First-principles data

Within PET-MAD-S 1.6+D3(BJ) (machine-learned potential), KScS2 in P-3m1, no. 164 is found to have a volume of 22.8 Å³/atom. In the lab, KScS2 (R-3m) shows a volume of 22.76 Å³/atom (292 K, diffraction).
Within r2SCAN-L, ordered Cd0.5Mg0.5S in Pmn2_1, no. 31 (uniaxial [001] strain of -2.4%) is found to have a volume of 23.7 Å³/atom.
Within DFT (PBEsol), Ta2Pd in P4/nmm, no. 129 (under 2 GPa pressure) is found to have a volume of 16.4 Å³/atom.
K3TaSeTe3 in R3m, no. 160 (uniaxial [1-100] strain of +1.6%) was studied in r2SCAN meta-GGA, where its volume equals 38.0 Å³/atom.
Within SG4, NiInSn in Ima2, no. 46 is found to have a volume of 18.1 Å³/atom.
Y4ZnSi3 in P4/mmm, no. 123 was studied in r2SCAN meta-GGA, where its volume equals 21.8 Å³/atom.
Ca2RhCuGa in Imm2, no. 44 (under 0.5 GPa pressure) was studied in r2SCAN meta-GGA, where its volume equals 20.4 Å³/atom.
Within HSE06 hybrid DFT, V3Se in Pm-3n is found to have a volume of 12.7 Å³/atom.
TiVSi in P4/nmm, no. 129 (uniaxial [100] strain of -2%) was studied in AM05, where its volume equals 14.1 Å³/atom.
CaPd2As2P2 in Immm, no. 71 was studied in HISS, where its volume equals 20.5 Å³/atom.
HfIrRhNi in Pmmm, no. 47 was studied in DFT-LDA, where its volume equals 13.9 Å³/atom.
In2Al4AsPSb4 in Cm, no. 8 was studied in HSE06 hybrid DFT, where its volume equals 28.5 Å³/atom.